DFT results

Formula & Space group & System & Functional & Remark & Result & measured \\
\hline
V4Mo2O13 & P1 & - & r²SCAN+U & - & mass density 4.25 g/cc; formation energy with respect to competing phases 101 meV/atom & - \\
SiNCl & Pca2_1, no. 29 & - & optB86b-vdW & - & magnetization M 0.00 μB per atom & - \\
Fe2CoAl & P4/nmm & - & Meep, on r²SCAN & - & wire-grid polarizer extinction ratio at 193 nm 21.3 dB; transmittance of the wire-grid polariser at a wavelength of 193 nm 27 % & - \\
MgNiBr4 & R-3m & - & HSE06 with spin-orbit coupling where it matters, at 300 K & without spin-orbit coupling & conduction-band DOS effective mass from HSE06 5.21 m_e & - \\
Zn2SeS & P-4m2, no. 115 & - & HSE06 & - & calculated minimum direct band gap 2.76 eV; calculated electronic band gap Eg with SOC included 2.66 eV & - \\
SnCs3Te3 & C2/c, no. 15 & - & r²SCAN+rVV10 & - & bulk modulus 13 GPa & - \\
Ba3P4 & Fdd2, no. 43 & - & r²SCAN+rVV10 & - & bulk modulus 40 GPa & - \\
In2AgMg & P4/mmm, no. 123 & spin-orbit: if heavy & linear response in r²SCAN & - & λep (r2SCAN, with any SOC correction) 0.56 & - \\
Bi5O2S5 & C2/m, no. 12 & - & r²SCAN & - & ratio of the second-largest to the largest principal plasma energy 0.84; flat-surface solar absorptance 63 %; daylight transmittance at a film thickness of 200 nm 0.00 %; negative of the ratio of the real to the imaginary part of the permittivity at 555 nm 0.00; reflectance at 555 nm 40 %; difference in %R between polarizations (λ = 555 nm) 13 points & - \\
AuGeTe & Pmn2_1, no. 31 & - & the Boltzmann equation for a metal (r²SCAN, scaled by Ziman's formula, with PBEsol's spin-orbit correction) & - & electrical resistivity due to phonon scattering at 77 K in the Ziman approximation, using r2SCAN with any correction for spin-orbit interaction 8.78 μΩ-cm & - \\
LaNbSi & P4/nmm & - & r²SCAN, intrinsic part, bands filled at 300 K & without its moments & unconventional spin Hall conductivity (r²SCAN, spin polarisation along the spin flow) 216 ħ/e S/cm; σSH (r2SCAN) 16 ħ/e S/cm & - \\
Nb2C & Pnma & - & PBEsol & - & square-wire resistivity ρ (w = 8 nm, T = 300 K) 64.6 μΩ-cm & - \\
GaHf4C2 & Cmcm, no. 63 & - & r²SCAN & - & mass density 12.21 g/cc; formation energy with respect to competing phases 35 meV/atom; E_coh 7.10 eV/atom; density of states at the Fermi level 0.41 per eV per atom & - \\
wurtz-stannite HgCu2SiS4 & - & - & r²SCAN & - & average volume per atom 19.2 Å^3/atom & - \\
orthorhombic lanthanum indium oxide & Pnma, no. 62 & - & r²SCANh & - & average volume per atom 14.0 Å^3/atom & volume = 13.97 Å³/atom (295 K, diffraction) \\
CeZr2GeO8 & I-42m & - & HSE06 & - & calculated minimum direct band gap 3.57 eV; calculated electronic band gap Eg with SOC included 3.40 eV & - \\
Hf2Te3(0001) surface & R-3, no. 148 & - & r²SCAN+rVV10 & - & surface energy per unit area 0.78 J/m² & - \\
Pr2(CN2)3 & C2/m & - & r²SCAN+rVV10 & - & mass density 4.23 g/cc; formation energy with respect to competing phases -315 meV/atom & - \\
LiBSe2 & I-42d, no. 122 & - & r²SCAN+rVV10 & - & heat of formation -0.67 eV/atom & - \\
TiSc3N4 & Pm-3m, no. 221 & - & r²SCAN & - & spin polarization of the current (negative for minority spin) 0.00 %; lowest plasma frequency ωp along any direction 4.40 eV; largest plasma energy ħω_p along any direction 4.40 eV; ρλ figure of merit 17.8 10⁻¹⁶ Ω m²; best-axis resistivity scaling figure of merit ρ0 × λ 17.8 10⁻¹⁶ Ω m²; resistivity × electron MFP, worst axis 17.8 10⁻¹⁶ Ω m² & - \\
BaAs2P & C2/m, no. 12 & - & r²SCAN+rVV10 & - & calculated minimum direct band gap 1.08 eV & - \\
rock-salt terbium monoantimonide & - & - & r²SCAN & - & heat of formation -1.41 eV/atom & - \\
ScNi & Pm-3m & - & PBEsol & - & average volume per atom 15.2 Å^3/atom & volume = 15.94 Å³/atom (diffraction) \\
SnIn2ZnO6 & R3, no. 146 & - & ensemble Monte Carlo (on r²SCAN's valleys corrected by HSE06) & - & relative decrease in electron velocity between the peak-velocity field and twice that field 31 %; peak electron drift velocity 2.82 10⁷ cm/s; applied field needed to bring electrons to 90% of their highest drift velocity 230 kV/cm; electron drift mobility in the field direction from Monte Carlo simulation 310 cm²/Vs; field E_peak of maximum electron drift velocity 290 kV/cm; average electron energy at 300 kV/cm 1.183 eV & - \\
ZnY2Te & Cmcm, no. 63 & - & Ziman's formula (on r²SCAN's electron-phonon coupling, with PBEsol's spin-orbit correction) & - & (1/ρ)(dρ/dT) of the phonon-limited resistivity at 300 K in r2SCAN with any SOC correction 0.346 % per K & - \\
GaSr3Ge3 & C2/m, no. 12 & - & r²SCAN & - & magnetization M 0.00 μB per atom & - \\
Li2MgGeTe4 & I-4 & - & AMSET without the carriers' screening of phonons (r²SCAN's bands fitted to HSE06's, with spin-orbit coupling) & - & polar optical phonon (POP) fraction of intrinsic hole scattering at 600 K 92 %; ratio of the maximum p-type power factor along the best axis to the worst-axis power factor at the same carrier concentration (AMSET, 600 K) 1.1; p-type PF_max (AMSET, best axis, 600 K) 9.9 μW/(cm K²); AMSET electrical conductivity at 600 K for a hole concentration of 10¹⁹ cm⁻³ 20 S/cm; hole mobility at p = 10¹⁹ cm⁻³ and 600 K (AMSET) 13 cm²/Vs & - \\
PdRuZr4 & P4/mcc, no. 124 & start: r²SCAN & G0W0@r²SCAN & - & hot-electron lifetime at 2 eV (G0W0) 4.0 fs; mean free path for inelastic scattering of 2 eV electrons at the G0W0 level 1.0 nm; inelastic lifetime τ of 2 eV holes in the G0W0 approximation 3.3 fs; inelastic mean free path (IMFP) of 2 eV holes from G₀W₀ 1.2 nm; mean free path for inelastic scattering of 5 eV electrons at the G0W0 level 0.3 nm & - \\
Ti5Al2C3 & R-3m & - & r²SCAN & - & width of the spectral range with hyperbolic behavior 0.00 eV; C*ab 2; lightness L* 73; a* 2; b* value -2; lowest plasma energy ħω_p over all polarisations 1.57 eV & - \\
Cs2LiTaTe4 & Fddd & - & r²SCAN+rVV10 & - & heat of formation -0.98 eV/atom & - \\
LaBa3O4 & C2/m, no. 12 & - & r²SCAN & - & minimum over directions of the phonon-limited resistivity ρ at 300 K (r2SCAN, with SOC correction if any) 30.73 μΩ-cm & - \\
Tm4BS3 & Cmmm, no. 65 & - & anisotropic Eliashberg theory in r²SCAN & - & superconducting transition temperature from anisotropic Eliashberg theory in r2SCAN, including any correction for spin-orbit coupling 0.0 K & - \\